According to PBEsol, Ce4AuCdCu2 (space group Pmmm) has a computed band gap of 0.00 eV.

According to GFN1-xTB (tight binding), the tungsten molybdenum tin sulfide W₂MoSnS₈ (space group No. 187) (remark: doubtful: it relaxed to a cell whose proportions differ from the given one's by over 8%) has a computed band gap of 0.55 eV.

At the vdW-DF-C09 level, the Pd-Cu compound Pd₂Cu (space group No. 63) (under 8 GPa pressure) shows a computed band gap of 0.00 eV.

According to HSE06@PBE, berndtite (SnS₂) (space group No. 164) has a computed band gap of 2.05 eV. Experimentally, it has a band gap of 2.2 eV (n-type).

At the HSE06@PBE level, wurtzite GaAs (space group P63mc) (+2% biaxial strain in the (10-10) plane, other dimensions held) shows a computed band gap of 0.81 eV. In experiments on unstrained GaAs (ZnS type, F-43m), the band gap is 1.35 eV (298 K).

According to GW (G0W0 from PBE), thortveitite-type In₂Si₂O₇ has a computed band gap of 4.98 eV.

At the GLLB-SC level, Ba3ZrSn2O9 (space group P4/mmm) (+1% uniaxial strain along [001]) shows a computed band gap of 3.58 eV.

According to PBE, the tantalum oxide Ta₂O₅ (space group No. 65) has a computed band gap of 2.23 eV. Measurements on Ta2O5 (phase not stated) find a band gap of 4.0 eV (approximate).

At the PBE0@PBE level, Ga₂AlAs₂Sb (space group No. 44) (uniaxial strain ε = +1.5% along [100]) shows a computed band gap of 1.65 eV.

According to WC, delta-TiH₂ (uniaxial strain ε = +2.4% along [111]) has a computed band gap of 0.00 eV. In experiments on unstrained TiH2 (Fm-3m), the band gap is 0 eV (metallic, no gap).

At the PBE level, Hf2TiRuN4 (space group Pmmm) (at 6 GPa) shows a computed band gap of 0.00 eV.

According to HSEsol, Al₂InGa₃N₃Sb₃ (space group No. 157) has a computed band gap of 0.00 eV.